Simulation summary

| formula | space group | case | functional | calculated bandgap energy [eV] | observed |
|---|---|---|---|---|---|
| HgGa2Se4 | No. 111 | - | GW (G0W0@r²SCAN) | 1.7 | HgGa2Se4 (defect chalcopyrite, I-4): band gap = 1.95 eV (298 K) |
| MgIn2GeO6 | No. 148 | - | BLYP | 2.1 | - |
| NbNO | No. 12 | - | DD-r²SCANH | 2.8 | NbNO (P21/c): optical gap = 2.1 eV (at an unstated temperature, on a film) |
| Y4Zr4Pb3Sb | No. 107 | - | HSE06 | 0.0 | - |
| LiBa2AgAs2 | P-6m2 | - | HSE06 | 1.1 | - |
| NiPd5GeSi2 | No. 38 | - | PBEsol | 0.0 | - |
| MgLuCuP2 | No. 156 | - | HSE06 | 0.6 | - |
| scheelite-type LuVO4 | No. 88 | - | HSE06 | 4.2 | LuVO4 (I41/amd): optical gap = 3.76 eV (at an unstated temperature, by optical absorption, on a single crystal) |
| Ba3Sc4O9 | No. 148 | - | HSE06 | 5.2 | - |
| BaClBr | No. 129 | fixed SrClBr cell | HSE06 | 5.9 | - |
| ScGaAl2N4 | No. 25 | (001) plane strained biaxially by -1% | r²SCAN | 3.1 | - |
| BN | No. 187 | - | LMBJ | 6.0 | optical gap = 6.04 eV (deep-UV cryogenic micro-photoluminescence of the exciton) |
| CaRu2GeAs | No. 107 | fixed SrRu2GeAs cell | HISS | 0.0 | - |
| SnSc4Te7 | No. 164 | - | OFR2 | 0.3 | - |
| Ba5P4 | Cmce | - | AM05 | 0.9 | - |
| beta-Ga2O3 | C2/m | -1% uniaxial strain along [010] | PBE0 | 4.9 | unstrained Ga2O3 (C2/m): band gap = 4.85 eV (300 K) |
| Tl3VSe4 | No. 217 | (111) plane strained biaxially by +4.5% | HSE06 | 2.2 | - |
| Ga3NSb2 | No. 25 | fixed Ga3NAs2 cell | PBEsol | 0.0 | - |
| SrGeTeO6 | P312 | - | HSE06 | 5.1 | - |
| Y3CoAl3Si2 | No. 189 | - | r²SCAN | 0.0 | - |
| Ba2YAsO6 | No. 225 | fixed Ba2ScAsO6 cell | evGW0@r²SCAN | 6.5 | - |
| BaWSe4 | I41/amd | +2% biaxial strain in the (001) plane | r²SCAN | 1.3 | - |
| TiIrRhIn | No. 119 | - | HSE12 | 0.0 | - |
| LaScPt2Ge2 | No. 164 | - | MS-B86bl | 0.0 | - |